WMo3Se8 [Pmm2] ((010) in-plane biaxial strain of +1.5%) was studied in GW (G0W0@PBE), where its computed E_g (direct) equals 1.667 eV.
Within DFT (LDA), Sc2Ge2Te5 [P-3m1] ((0001) in-plane biaxial strain of -0.75%) is found to have a computed E_g (direct) of 0.643 eV.
Within GW (G0W0@LDA), rock-salt RbF [Fm-3m] is found to have a computed E_g (direct) of 9.167 eV. When RbF (Fm-3m) is measured, the band gap is 10.3 eV (NaCl structure).
Within DFT-HSE06, Sb5Al3P4As4 [P1] (remark: doubtful: the step to a band edge, which was taken from another method's bands, may not hold here) is found to have a computed E_g (direct) of 0.506 eV.
Within PBE0@PBE, 4H-zinc selenide [P6_3mc] is found to have a computed E_g (direct) of 3.169 eV. In experiments on ZnSe (F-43m), the band gap is 2.8 eV (bulk).
Within GFN1-xTB (tight binding), ZrTi3O8 [P2] (uniaxial strain ε = +0.8% along [001]) is found to have a computed E_g (direct) of 1.869 eV.
Within DFT-PBEsol, Mg4SSe2Te [Pm] is found to have a computed E_g (direct) of 1.928 eV.
Ge3Si5 [Amm2] was studied in r2SCAN+SOC, where its computed E_g (direct) equals 0.732 eV.
Cs2CuSbF6 [P4/mmm] was studied in DFT-PBEsol (remark: doubtful: the gap is so narrow that the bands may be crossed or inverted), where its computed E_g (direct) equals 0.033 eV.
A nanosheet of SnPbSSe was studied in HSEsol, where its computed E_g (direct) equals 1.205 eV.
Within PBE0@PBE, wurtzite zinc sulphide (initialized in the wurtzite phase) is found to have a computed E_g (direct) of 3.973 eV. As measured, ZnS (P63mc) has a band gap of 3.91 eV (2H, 2 K, gap at Gamma).
Within DFT-PBE, HfGeTi2O8 [P422] (lattice fixed to that of HfZrTi2O8) is found to have a computed E_g (direct) of 0.325 eV.
Within HSE06@PBE, trigonal selenium is found to have a computed E_g (direct) of 1.090 eV. Experiment gives it a smallest direct gap of 1.95 eV (at an unstated temperature).
Ga5P3As2 [Cm] was studied in DFT-HSE06, where its computed E_g (direct) equals 2.269 eV. As measured, GaP0.6As0.4 (alloy, F-43m) has a smallest direct gap of 2.16 eV (polycrystal, 1e+17 carriers per cm³, 300 K, electroreflectance).
strontium disulfide [I4/mcm] was studied in HSE06@PBE, where its computed E_g (direct) equals 2.942 eV.
Within DFT-r2SCAN, rock-salt sodium bromide [Fm-3m] is found to have a computed E_g (direct) of 5.029 eV. When NaBr (Fm-3m) is measured, the band gap is 7.1 eV.
Ga2AlAs3 [Imm2] (uniaxial ε_[010] = +1.6%, ε_⊥ = 0) was studied in vdW-DF-C09, where its computed E_g (direct) equals 0.765 eV.
Within HSE06@PBE, Ba2BiTaS6 [Fm-3m] is found to have a computed E_g (direct) of 2.154 eV.
Within HSE06@PBE, MgZn3O4 [Pmm2] (+1.5% biaxial strain in (001), no Poisson relaxation) is found to have a computed E_g (direct) of 2.814 eV. In the lab, Mg0.25Zn0.75O (alloy, wurtzite, P63mc) shows a band gap of 3.8 eV (film, 300 K, optical absorption).
BiPb2TaO6 [Pmm2] was studied in DFT (LDA), where its computed E_g (direct) equals 1.564 eV.
Within DFT-r2SCAN, Li3N [P6/mmm] (+1% biaxial strain in the (0001) plane) is found to have a computed E_g (direct) of 1.676 eV.
SnGeTi2O8 [P3] (at p = 6 GPa) was studied in HSEsol, where its computed E_g (direct) equals 5.448 eV.
cadmium tetraphosphide [P2_1/c] was studied in AM05, where its computed E_g (direct) equals 0.613 eV. Experiment gives it an optical gap of 1.0 eV (monoclinic, polycrystal, 300 K, optical absorption edge).
Within HSE06@PBE, a nanosheet of indium monotelluride is found to have a computed E_g (direct) of 1.955 eV.